First-principles data

aluminum oxychloride in No. 59 | r2SCAN, of the electrons alone | real part of the refractive index: 1.712 | double refraction: 0.124
potassium hypophosphite in No. 15 | r²SCAN | net spin moment: 0.0 μ_B/atom
NiHPO4·4H2O in No. 1 | r2SCAN+U+rVV10 | density: 2.78 g/cm3
Lu2TiO5 in P21/m | r²SCAN | density: 7.78 g/cm3 | energy relative to competing phases: 0 meV per atom | cohesive energy Ec: 7.14 eV/atom
BaLuO2Cl in No. 62 | r²SCAN | net spin moment: 0.0 μ_B/atom
MnNb2S4 in No. 7 | HSE06+D3 | max. atomic moment: 4.25 μ_B | spontaneous magnetization: 0.00 T | energy of the lowest non-ferromagnetic order relative to the ferromagnetic state: -30 meV per magnetic atom
ferric oxide in No. 15 | HSE06+D3 | average volume per atom: 11 Å3/atom [experiment: Fe2O3 (R-3c): volume 10.09 Å³/atom (diffraction)]
NaBaSb in No. 129 | r²SCAN | formation enthalpy: -1.1 eV/atom
weberite-type Na2Te2O7, start: HSE06 | G0W0@HSE06 with spin-orbit coupling | calculated band-gap energy: 4.0 eV
K11Nd2As3 in No. 164 | r²SCAN | density: 1.72 g/cm3 | energy relative to competing phases: 119 meV per atom | DOS(EF): 0.64 per eV per atom
Co2Ni7H in No. 162, double counting: fixed, kelvin: 600 | PBEsol+DMFT at 600 K with a fixed double counting, paramagnetic | charge gap of the paramagnetic DMFT solution: 0.0 eV | DFT+DMFT mass enhancement factor: 2.2 | Sommerfeld coefficient γ per formula unit from DMFT: 155.1 mJ/(mol K²) | largest long-lived local moment along one axis in paramagnetic DMFT: 1.1 μ_B | largest instantaneous local magnetic moment along one axis from DMFT: 1.69 μ_B
Sc4Ni5Bi4 in No. 215 | GGA-PBE | average volume per atom: 19 Å3/atom
ScCuGe in No. 189, compare: elements | LDA | V_LDA: 15.18 Å3/atom | LDA formation energy: -0.737 eV/atom
BaAlBO4 in I-4 | r²SCAN | formation enthalpy: -3.0 eV/atom
Th2OsCl2 in No. 164 | r2SCAN+rVV10 | net spin moment: 0.0 μ_B/atom
MnMoO4·H2O in No. 2 | r2SCAN+U+rVV10 | donor d-state share of the VB top or acceptor d-state share of the CB bottom (whichever is smaller): 55 %